We ran DFT-LDA on HfTa2Se4 (space group C2/m) and found that its electronic DOS in a window of about ±0.2 eV centered on the Fermi energy is 0.593 states/eV per atom.
We ran AM05 on Pt8Cu (space group I4/mmm) and found that its electronic DOS in a window of about ±0.2 eV centered on the Fermi energy is 1.323 states/eV per atom.
We ran MS-PBEl on MoSiO2 (space group P3m1) (at 1 GPa) and found that its electronic DOS in a window of about ±0.2 eV centered on the Fermi energy is 0.300 states/eV per atom and its mean Fermi speed is 5.826 10⁵ m/s.
When HfZr3Pb2As2 (space group P3m1) is calculated with DFT-LDA, the electronic DOS in a window of about ±0.2 eV centered on the Fermi energy is 0.774 states/eV per atom.
We ran GGA-PBEsol on Au4Pb (space group I4/m) and found that its electronic DOS in a window of about ±0.2 eV centered on the Fermi energy is 0.306 states/eV per atom, its shear modulus (VRH average) is 22.17 GPa, its Young's modulus (Voigt–Reuss–Hill average) is 62.59 GPa, its second-order elastic constant C11 is 141.4 GPa, its second-order elastic constant C12 is 92.82 GPa and its second-order elastic constant C13 is 115.6 GPa.
When SrCdCu2As2 (space group P-3m1) is calculated with rMS-RPBEl, the electronic DOS in a window of about ±0.2 eV centered on the Fermi energy is 0.125 states/eV per atom.
We ran r2SCAN+rVV10 on Ti3ZrO (space group Pm-3m) and found that its electronic DOS in a window of about ±0.2 eV centered on the Fermi energy is 0.699 states/eV per atom.
We ran DFT-LDA on V5Ru2Fe (space group I4/mmm) (-2% [001] uniaxial strain) and found that its electronic DOS in a window of about ±0.2 eV centered on the Fermi energy is 0.903 states/eV per atom.
When MnIr3 (space group Pm-3m) is calculated with GGA-PBEsol, the electronic DOS in a window of about ±0.2 eV centered on the Fermi energy is 0.901 states/eV per atom, the mean Fermi speed is 4.537 10⁵ m/s, the spin polarization P close to the Fermi level is 45.48 % and the maximum spin magnetic moment on a single atom is 2.332 μ_B.
When LaCo2B2 (space group I4/mmm) (+3% [001] uniaxial strain) is calculated with r²SCAN, the electronic DOS in a window of about ±0.2 eV centered on the Fermi energy is 0.444 states/eV per atom, the energy difference ΔE with respect to the unstrained lattice is 5.822 meV atom⁻¹ and the uniaxial stress (+ tensile, − compressive) is 4.620 GPa.
When PbAs (space group P63/mmc) is calculated with r²SCAN, the electronic DOS in a window of about ±0.2 eV centered on the Fermi energy is 0.400 states/eV per atom and the mean Fermi speed is 7.063 10⁵ m/s.
When TiIr (space group Pm-3m) is calculated with r2SCAN+rVV10, the electronic DOS in a window of about ±0.2 eV centered on the Fermi energy is 1.695 states/eV per atom.
When Mn3B4 (space group Immm) (at 8 GPa) is calculated with GGA-PBEsol, the electronic DOS in a window of about ±0.2 eV centered on the Fermi energy is 0.623 states/eV per atom, the spin polarization P close to the Fermi level is 17.52 % and the maximum spin magnetic moment on a single atom is 1.528 μ_B. In experiments on Mn3B4 (Immm) at ambient pressure, the ordered moment is 2.92 μB (for Mn, the larger of two Mn sites' saturated moments, by neutron diffraction).
When RbCo3O6 (space group C2/m) (biaxial ε_∥ = +2%, (010) plane) is calculated with GGA-PBEsol, the electronic DOS in a window of about ±0.2 eV centered on the Fermi energy is 0.668 states/eV per atom, the spin polarization P close to the Fermi level is -89.48 %, the maximum spin magnetic moment on a single atom is 0.547 μ_B, the energy difference ΔE with respect to the unstrained lattice is 4.419 meV atom⁻¹ and the mean in-plane stress (negative in compression) is 2.873 GPa.
We ran BLYP on rock-salt indium(III) arsenide and found that its electronic DOS in a window of about ±0.2 eV centered on the Fermi energy is 0.715 states/eV per atom and its mean Fermi speed is 7.222 10⁵ m/s.
We ran vdW-DF-C09 on HfMgTi2P2 (space group I4mm) (remark: doubtful: the average over energy may be far from the value at the Fermi level itself, and can even change the other way) and found that its electronic DOS in a window of about ±0.2 eV centered on the Fermi energy is 0.931 states/eV per atom.
When FeRuPt4Ni4 (space group P4mm) (+1.5% biaxial strain in the (110) plane, other dimensions held) is calculated with HSEsol, the electronic DOS in a window of about ±0.2 eV centered on the Fermi energy is 0.423 states/eV per atom, the spin polarization P close to the Fermi level is -20.45 % and the maximum spin magnetic moment on a single atom is 3.431 μ_B.
We ran DFT-LDA on CrV2NbN4 (space group R3m) and found that its electronic DOS in a window of about ±0.2 eV centered on the Fermi energy is 0.768 states/eV per atom, its spin polarization P close to the Fermi level is 2.01 % and its maximum spin magnetic moment on a single atom is 2.266 μ_B.
When Pt3Ga2 (space group P-3m1) is calculated with OFR2, the electronic DOS in a window of about ±0.2 eV centered on the Fermi energy is 0.427 states/eV per atom.
We ran GGA-PBEsol on Mg2BiI (space group P4/mmm) and found that its electronic DOS in a window of about ±0.2 eV centered on the Fermi energy is 0.324 states/eV per atom, its mean Fermi speed is 5.400 10⁵ m/s, its second-order elastic constant C11 is 40.44 GPa, its second-order elastic constant C12 is 51.18 GPa, its second-order elastic constant C13 is 16.91 GPa and its second-order elastic constant C33 is 86.84 GPa.
When TaW2Ti4Cr2 (space group C2/m) is calculated with HSE, the electronic DOS in a window of about ±0.2 eV centered on the Fermi energy is 0.854 states/eV per atom.
We ran r²SCAN on TaPd2In (space group P4/mmm) (using the ZrPd2In cell parameters) and found that its electronic DOS in a window of about ±0.2 eV centered on the Fermi energy is 0.668 states/eV per atom, its mean Fermi speed is 3.507 10⁵ m/s, its shear modulus (VRH average) is 17.18 GPa, its Young's modulus (Voigt–Reuss–Hill average) is 48.90 GPa, its second-order elastic constant C11 is 129.9 GPa and its second-order elastic constant C12 is 127.5 GPa.
When PtAg3 (space group Pm-3m) is calculated with WC (remark: doubtful), the electronic DOS in a window of about ±0.2 eV centered on the Fermi energy is 0.296 states/eV per atom.
When Ir3Pt2Al5 (space group P4/mmm) (biaxial ε_∥ = +2%, (001) plane) is calculated with HSE, the electronic DOS in a window of about ±0.2 eV centered on the Fermi energy is 0.157 states/eV per atom.